Tl2Co5O10 (001) surface (#2)
functional: r2SCAN meta-GGA
ionization potential: 4.75 eV

Cd14TiTe16 (104) surface (#111)
functional: r2SCAN meta-GGA
remark: may be polar
surface energy: 0.32 J/m²

ZnAs2O4 (#62)
functional: HSE06 hybrid DFT
calculated band gap: 3.98 eV

Cs2RbMg3F9 (#166)
functional: HSE06 hybrid DFT
calculated band gap: 9.14 eV

Zr2B2C (#166)
functional: r2SCAN meta-GGA
density: 6.28 g/cm³
energy above competing phases: 35 meV/atom
cohesive energy: 7.28 eV/atom
states at Fermi level: 0.09 per eV per atom

Rb4ScHf2SnSbO12 (#156)
functional: GGA-PBEsol
density: 6.64 g/cm³
energy above competing phases: 22 meV/atom

CdZn3Sn4N8 (#81)
functional: the study of doping limits (r2SCAN+rVV10, against HSE06's band edges)
p-type doping limit above the valence-band top: 1.47 eV
n-type doping limit below the conduction-band bottom: -1.58 eV

LaWSbO6 (#19)
functional: GGA-PBEsol
net magnetic moment: 0.00 μB per atom

ZrCl4 (#18)
functional: HSE06 hybrid DFT
calculated band gap: 3.82 eV

PbZrO3 (#62)
functional: r2SCAN meta-GGA
formation energy: -2.70 eV per atom

SiSe2 (#15)
functional: r2SCAN+D4
shear modulus: 13 GPa
Young's modulus: 33 GPa

K2Ti4O9 (#12)
functional: r2SCAN+rVV10
volume: 13.1 Å³ per atom

Y2Se3 (#71)
functional: r2SCAN meta-GGA
binding energy of a hydrogen-like donor: 43.4 meV
orbital radius of a hydrogen-like donor: 11.4 Å
static permittivity that screens a point charge: 14.4

Ag23RhSnSb7O32 (C2), (001) surface
functional: r2SCAN meta-GGA
remark: perhaps lowered by a distortion
surface energy: 0.75 J/m²

Na2PoO4 (Pbcn)
functional: r2SCAN meta-GGA
density: 5.37 g/cm³
energy above competing phases: 44 meV/atom
cohesive energy: 3.50 eV/atom

Na2LiAl2(PO4)3 (#142)
functional: r2SCAN meta-GGA
density: 3.41 g/cm³
energy above competing phases: 29 meV/atom
cohesive energy: 5.46 eV/atom

Mg2Zn9GeF24 (#12)
functional: HSE06 hybrid DFT
formation energy: -2.64 eV per atom

LaSiO3 (#14)
functional: r2SCAN meta-GGA
shear modulus: 21 GPa
Young's modulus: 53 GPa

Ag3Ga2Te5 (#44)
functional: r2SCAN meta-GGA
volume: 30.7 Å³ per atom

Mg2Ti3Se8 (#198)
functional: HSE06 hybrid DFT
calculated least direct gap: 1.18 eV

Cu11O3 (#15)
functional: r2SCAN meta-GGA
formation energy: -0.26 eV per atom

SrLaSbSe4 (#62)
functional: r2SCAN+rVV10
volume: 28.1 Å³ per atom

Sr6Ag3Te8 (#166)
functional: r2SCAN meta-GGA
formation energy: -1.42 eV per atom

GaZrF7 (#14)
functional: HSE06 hybrid DFT
calculated least direct gap: 8.19 eV

Zr3O3N2 (#8), interstitial helium atom (He_{i})
functional: r2SCAN meta-GGA
binding energy of one added He atom: -0.28 eV
volume that one added He atom takes up: 0.9 Å³
change of the cell's net moment with one He atom added: 0.00 μB

L12 FePt3 (#221)
functional: r2SCAN meta-GGA
formation energy: -0.30 eV per atom
lab value: formation enthalpy = -82.6 kJ/mol (give or take 0.024)

LuYO3 (#194)
functional: HSE06 hybrid DFT
calculated least direct gap: 4.81 eV
calculated band gap with spin-orbit coupling: 4.80 eV

BaY2Pd3 (#63)
functional: r2SCAN meta-GGA
surface energy of the lowest termination of the easiest face: 0.20 J/m²
work function of the lowest termination of the easiest face: 1.87 eV

FeSn3 (Cmce)
functional: r2SCAN meta-GGA
formation energy: 0.16 eV per atom

LiCuP2N4 (#20)
functional: HSE06 hybrid DFT
calculated least direct gap: 4.57 eV

CuB2O4 (P21/c)
functional: a learned potential, on slabs that it relaxed and DFT didn't
mean surface energy of the equilibrium shape, from slabs that a learned potential relaxed and DFT didn't: 0.65 J/m²
share of the equilibrium shape on its main form of face, from slabs that a learned potential relaxed and DFT didn't: 46 %
flatness of the equilibrium shape, from slabs that a learned potential relaxed and DFT didn't: 1.5
elongation of the equilibrium shape, from slabs that a learned potential relaxed and DFT didn't: 1.1
sphericity of the equilibrium shape, from slabs that a learned potential relaxed and DFT didn't: 0.87

Hg2InAs2Se6 (P-42c)
functional: r2SCAN+rVV10
formation energy: -0.24 eV per atom